Calculations on Mg$_2$TiSiO$_6$ in R3, no. 146 with PBE+U yield a CBM effective mass of 2.16 m₀. With DFT-HSE06, we obtain for TiSnS$_4$ in Pc, no. 7 (-1.2% biaxial strain in the (001) plane) (remark: doubtful: the k-points may have missed a band edge, or a crossing of bands) a computed band gap of 0.53 eV. With DFT-r2SCAN, we obtain for Ga$_4$C in P-43m, no. 215 (at 4 GPa) an average DOS within approximately ±0.2 eV of the Fermi level of 0.301 states/eV per atom. Calculations on rhombohedral BaTiO3 in R3m (+1.5% uniaxial strain along [0001]) with DFT-PBEsol yield a V/N of 12.9 Å³/atom. Experiment gives unstrained BaTiO3 (R3m) a volume of 12.83 Å³/atom (diffraction). With DFT-r2SCAN, we obtain for MnCo in P-6m2 (+3% uniaxial strain along [0001]) an average DOS within approximately ±0.2 eV of the Fermi level of 1.366 states/eV per atom, a Fermi-surface average of v$_F$ of 3.169 10⁵ m/s, a strain energy of 13.64 meV/atom and a uniaxial stress (+ tensile, − compressive) of 14.34 GPa. With PBE0@PBE, we obtain for Sr$_2$HfSnO$_6$ in Fm-3m, no. 225 (at 4 GPa) a computed minimum direct band gap of 6.493 eV. Calculations on MnFeNi$_2$ in Pmmm, no. 47 with revPBE yield a net magnetization of 0.00 μB per atom. Calculations on LiCdC$_{12}$ in P6/mmm, no. 191 with MACE-MPA-0 (machine-learned potential) (remark: doubtful: it relaxed to a cell whose proportions differ from the given one's by over 8%) yield a formation energy of -0.09 eV atom⁻¹. Calculations on tetragonal tungsten disilicide in I4/mmm, no. 139 (-0.75% biaxial strain in the (100) plane) with DFT-PBE yield a wavenumber of the lowest-lying optical phonon at the Brillouin zone centre (negative if imaginary) of 257.2 cm-1. Calculations on VRh$_3$ in Pm-3m, no. 221 (+0.8% uniaxial strain along [001]) with DFT-PBEsol yield a V/N of 13.4 Å³/atom. In experiments on unstrained VRh3 (Pm-3m), the volume is 13.55 Å³/atom (diffraction). Calculations on a two-dimensional crystal of AsP (-1.5% biaxial strain in its plane) with rSCAN yield a CBM depth below vacuum of 4.09 eV. Calculations on In2Ga3AlSb6 in P3m1 with PET-MAD-S 1.6 (machine-learned potential) yield an elastic constant C$_{44}$ of 20.57 GPa, a Poisson's ratio (Voigt–Reuss–Hill average) of 0.267, an empirical Vickers hardness estimate of 3.858 GPa, a longitudinal wave speed c$_L$ in a polycrystal of 3.880 km s⁻¹, a shear sound speed (polycrystalline) of 2.187 km s⁻¹ and a Debye temperature derived from elastic moduli of 230.6 K. With DFT-PBE, we obtain for Ta10Ge3Si3 in Fmm2 (+2.4% uniaxial strain along [100]) a V/N of 16.6 Å³/atom. With DFT-PBEsol, we obtain for ordered Sc$_{0.75}$Al$_{0.25}$N in Imm2, no. 44 a formation energy of -1.75 eV atom⁻¹. Calculations on pilsenite (Bi$_4$Te$_3$) (+3% biaxial strain in the (0001) plane) with DFT-PBE yield a strain energy of 11.15 meV/atom and a direction-averaged in-plane stress σ$_{ip}$ (positive for tension) of 1.629 GPa. Calculations on strontium hexaboride in Pm-3m, no. 221 with DFT-PBEsol yield a VRH shear modulus G of 111.7 GPa, a polycrystalline Young's modulus (Hill) of 269.3 GPa, an elastic constant C$_{11}$ of 426.9 GPa, an elastic constant C$_{12}$ of 15.01 GPa and an elastic constant C$_{44}$ of 72.31 GPa. Calculations on Ge$_2$ZrSnO$_6$ in R3m, no. 160 (at 6 GPa) with DFT (LDA) yield a V/N of 12.9 Å³/atom. Calculations on IrCo$_2$Pt in C2/m, no. 12 (-1% biaxial strain in the (001) plane) with DFT-PBE yield a net magnetization of 1.05 μB per atom. With DFT (LDA), we obtain for CdSnSe$_2$ in P4mm, no. 99 (on the lattice of CdSnS2) an average DOS within approximately ±0.2 eV of the Fermi level of 0.362 states/eV per atom and a Fermi-surface average of v$_F$ of 4.670 10⁵ m/s. With PBEsol+U, we obtain for ordered Mg$_{0.5}$Zn$_{0.5}$O in C2/m, no. 12 a computed minimum direct band gap of 3.161 eV. In experiments on Mg0.5Zn0.5O (alloy, P63mc), the band gap is 4.5 eV (film). With PBE0@PBE, we obtain for ordered Ge$_{0.75}$Si$_{0.25}$O$_2$ in P2, no. 3 a computed minimum direct band gap of 5.268 eV. Calculations on Pt$_3$Ni$_3$Sn$_2$ in P-4m2, no. 115 (on the lattice of Pt3Ni3Pb2) with DFT-r2SCAN (remark: doubtful) yield an average DOS within approximately ±0.2 eV of the Fermi level of 0.409 states/eV per atom. Calculations on ordered GaP$_{0.25}$As$_{0.75}$ in I-42m, no. 121 with r2SCAN+D3(BJ) yield a computed minimum direct band gap of 0.946 eV. In the lab, GaP0.25As0.75 (alloy, F-43m) shows a band gap of 1.72 eV (film, photoluminescence). With DFT-PBE, we obtain for boron nitride in F-43m, no. 216 (+1% biaxial strain in the (001) plane) a computed minimum direct band gap of 8.548 eV. When BN (hexagonal (layered), P63/mmc) is measured, the smallest direct gap is 6.42 eV (film, 300 K, photocurrent excitation spectroscopy).